hexagonal Na2Te [P63/mmc], pressurized to 0.5 GPa by GGA-PBE → elastic constant C33 28.04 GPa, elastic constant C44 11.30 GPa, Poisson's ratio (Hill average) 0.354, longitudinal speed of sound in a polycrystal 3.094 km/s, transverse speed of sound in a polycrystal 1.471 km/s, elastic Debye temperature 162.8 K
Se [P3121] by GGA-PBE (remark: doubtful: it relaxed to a cell whose proportions differ from the given one's by over 8%) → elastic constant C33 70.93 GPa, elastic constant C44 12.18 GPa, Poisson's ratio (Hill average) 0.223, longitudinal speed of sound in a polycrystal 2.031 km/s, transverse speed of sound in a polycrystal 1.212 km/s, elastic Debye temperature 129.3 K; vs expt.: C33 83.6 GPa (single crystal), C44 14.9 GPa (hexagonal, single crystal, 300 K), Poisson's ratio 0.27, longitudinal speed of sound 3350 m/s (293 K), Debye temperature 150 K (hexagonal, low-temperature value); Se (amorphous): transverse speed of sound 0.96 km/s (290 K)
tetragonal GaPO4 [I-4] by GGA-PBE → elastic constant C33 56.33 GPa, elastic constant C44 21.59 GPa, longitudinal speed of sound in a polycrystal 4.256 km/s, transverse speed of sound in a polycrystal 2.607 km/s, elastic Debye temperature 342.9 K
trigonal Be3CS [P3m1] by PBE+D3(BJ) → elastic constant C33 62.72 GPa, elastic constant C44 3.25 GPa
tetragonal Y2LiSi2 [P4/mbm] by GGA-PBE → elastic constant C33 122.3 GPa, elastic constant C44 68.88 GPa, Poisson's ratio (Hill average) 0.218, longitudinal speed of sound in a polycrystal 5.945 km/s, transverse speed of sound in a polycrystal 3.571 km/s, elastic Debye temperature 423.5 K
hexagonal BeNaAs [P63/mmc] by GGA-PBE → elastic constant C33 53.65 GPa, elastic constant C44 16.70 GPa, Poisson's ratio (Hill average) 0.204, longitudinal speed of sound in a polycrystal 5.350 km/s, transverse speed of sound in a polycrystal 3.263 km/s, elastic Debye temperature 401.2 K
rhombohedral ordered Al0.5In0.5N [R-3m], constrained to the ScInN2 lattice by GGA-PBEsol → elastic constant C33 319.3 GPa, elastic constant C44 76.11 GPa, Poisson's ratio (Hill average) 0.332, longitudinal speed of sound in a polycrystal 5.352 km/s, transverse speed of sound in a polycrystal 2.687 km/s, elastic Debye temperature 393.1 K
tetragonal NbSrO2S [P4/mmm] by LDA → elastic constant C33 243.2 GPa, elastic constant C44 28.59 GPa, Poisson's ratio (Hill average) 0.305, longitudinal speed of sound in a polycrystal 6.770 km/s, transverse speed of sound in a polycrystal 3.587 km/s, elastic Debye temperature 477.6 K
tetragonal In4ThC4 [I4/m] by GGA-PBEsol → elastic constant C33 298.1 GPa, elastic constant C44 39.14 GPa, Poisson's ratio (Hill average) 0.311, longitudinal speed of sound in a polycrystal 4.840 km/s, transverse speed of sound in a polycrystal 2.535 km/s, elastic Debye temperature 335.0 K
tetragonal MgCa3O4 [P4/mmm] by LDA → elastic constant C33 258.6 GPa, elastic constant C44 88.50 GPa, Poisson's ratio (Hill average) 0.212, longitudinal speed of sound in a polycrystal 8.455 km/s, transverse speed of sound in a polycrystal 5.110 km/s, elastic Debye temperature 726.5 K
PbFCl-type LaOI [P4/nmm] by r²SCAN → elastic constant C33 13.94 GPa, elastic constant C44 7.64 GPa, Poisson's ratio (Hill average) 0.200
tetragonal ordered Hf0.5Ti0.5C [P4/mmm] by r²SCAN → elastic constant C33 530.2 GPa, elastic constant C44 184.0 GPa, Poisson's ratio (Hill average) 0.198, longitudinal speed of sound in a polycrystal 7.457 km/s, transverse speed of sound in a polycrystal 4.576 km/s, elastic Debye temperature 668.0 K
wurtzite ZnO [P63mc] by GGA-PBEsol → elastic constant C33 215.8 GPa, elastic constant C44 35.86 GPa, Poisson's ratio (Hill average) 0.374, longitudinal speed of sound in a polycrystal 5.889 km/s, transverse speed of sound in a polycrystal 2.645 km/s, elastic Debye temperature 390.2 K; vs expt.: C33 211 GPa, C44 42.47 GPa (hexagonal, single crystal, 298 K), Poisson's ratio 0.34, longitudinal speed of sound 6.33 km/s, transverse speed of sound 2.86 km/s (298 K), Debye temperature 416 K (wurtzite, calorimetric, low-temperature limit)
Li2F [P-3m1] by GGA-PBE → elastic constant C33 92.63 GPa, elastic constant C44 4.36 GPa, Poisson's ratio (Hill average) 0.294
CdAlS2F [P4/mmm], on the lattice of PbAlS2F by LDA → elastic constant C33 166.8 GPa, elastic constant C44 24.67 GPa
CaY6Li [P-6m2] by GGA-PBE → elastic constant C33 60.16 GPa, elastic constant C44 9.45 GPa
anatase HfO2 by PW91 → elastic constant C33 226.7 GPa, elastic constant C44 18.77 GPa, Poisson's ratio (Hill average) 0.393, longitudinal speed of sound in a polycrystal 5.421 km/s, transverse speed of sound in a polycrystal 2.274 km/s, elastic Debye temperature 315.7 K; vs expt.: HfO2 (P21/c): Debye temperature 484 K (polycrystal, from elastic constants, from sonic-resonance elastic moduli); HfO2 (phase not stated): Poisson's ratio 0.2
tetragonal LaSi2TaO8 [I-4m2] by GGA-PBEsol → elastic constant C33 452.2 GPa, elastic constant C44 59.71 GPa
trigonal Sn2Ge5C [P3m1] by GGA-PBE → elastic constant C33 145.7 GPa, elastic constant C44 31.80 GPa, Poisson's ratio (Hill average) 0.232, Vickers hardness (empirical estimate) 5.719 GPa, longitudinal speed of sound in a polycrystal 4.523 km/s, transverse speed of sound in a polycrystal 2.671 km/s
PbCdPF [P4/nmm] by optB88-vdW → elastic constant C33 68.06 GPa, elastic constant C44 14.36 GPa, Poisson's ratio (Hill average) 0.345
rhombohedral ordered Sc0.75Al0.25N [R-3m] by GGA-PBE → elastic constant C33 451.1 GPa, elastic constant C44 135.8 GPa, Poisson's ratio (Hill average) 0.218, longitudinal speed of sound in a polycrystal 9.763 km/s, transverse speed of sound in a polycrystal 5.865 km/s, elastic Debye temperature 874.6 K
tetragonal TiLi5NAs2 [P4/mmm] by r²SCAN → elastic constant C33 224.8 GPa, elastic constant C44 53.67 GPa, Poisson's ratio (Hill average) 0.184, longitudinal speed of sound in a polycrystal 6.407 km/s, transverse speed of sound in a polycrystal 3.988 km/s, elastic Debye temperature 546.9 K
tetragonal ordered Li3OCl0.5Br0.5 [P4/mmm] by GGA-PBEsol → elastic constant C33 96.13 GPa, elastic constant C44 46.55 GPa, Poisson's ratio (Hill average) 0.204, longitudinal speed of sound in a polycrystal 6.352 km/s, transverse speed of sound in a polycrystal 3.874 km/s, elastic Debye temperature 560.0 K
trigonal SnMgN2 [P3m1], constrained to the MgGeN2 lattice by PBE+D3(BJ) → elastic constant C33 312.0 GPa, elastic constant C44 24.79 GPa, Poisson's ratio (Hill average) 0.406, longitudinal speed of sound in a polycrystal 6.964 km/s, transverse speed of sound in a polycrystal 2.771 km/s, elastic Debye temperature 405.1 K
ferroelectric TaLiO3 [R3c] by GGA-PBEsol → elastic constant C33 275.6 GPa, elastic constant C44 97.40 GPa; vs expt.: C33 271 GPa (single crystal, 298 K, constant electric field), C44 96.8 GPa (trigonal, single crystal)
Cd2SeTe [R3m] by GGA-PBEsol → elastic constant C33 73.91 GPa, elastic constant C44 12.46 GPa
Mg3Cu2O5 [I4/mmm] by GGA-PBE → elastic constant C33 264.5 GPa, elastic constant C44 98.48 GPa, Poisson's ratio (Hill average) 0.255, longitudinal speed of sound in a polycrystal 7.537 km/s, transverse speed of sound in a polycrystal 4.319 km/s, elastic Debye temperature 669.3 K
tetragonal ordered CdSe0.5S0.5 [P-4m2] by PBEsol+D3(BJ) → elastic constant C33 73.18 GPa, elastic constant C44 22.86 GPa, Poisson's ratio (Hill average) 0.385, longitudinal speed of sound in a polycrystal 3.894 km/s, transverse speed of sound in a polycrystal 1.683 km/s, elastic Debye temperature 192.3 K
hexagonal ZrN [P63/mmc] by r²SCAN → elastic constant C33 547.7 GPa, elastic constant C44 81.95 GPa, Poisson's ratio (Hill average) 0.276, longitudinal speed of sound in a polycrystal 7.642 km/s, transverse speed of sound in a polycrystal 4.251 km/s, elastic Debye temperature 606.3 K; vs expt.: ZrN (B1, Fm-3m): Debye temperature 515 K (calorimetric, computed per mole of metal atoms, not per mole of all atoms, low-temperature specific heat); ZrN (Fm-3m): Poisson's ratio 0.22 (sound velocity)
tetragonal In2Te5 [I4/m] by RPBE → elastic constant C33 33.04 GPa, elastic constant C44 0.46 GPa, Poisson's ratio (Hill average) 0.275, longitudinal speed of sound in a polycrystal 1.555 km/s, transverse speed of sound in a polycrystal 0.867 km/s, elastic Debye temperature 82.99 K
tetragonal Sn2PbSrO6 [P4/mmm] by r²SCAN → elastic constant C33 313.6 GPa, elastic constant C44 90.28 GPa, Poisson's ratio (Hill average) 0.259, longitudinal speed of sound in a polycrystal 6.205 km/s, transverse speed of sound in a polycrystal 3.541 km/s, elastic Debye temperature 492.5 K
θ-Ga2Cu [P4/mmm], on the lattice of Al2Cu by GGA-PBEsol → elastic constant C33 120.2 GPa, elastic constant C44 39.98 GPa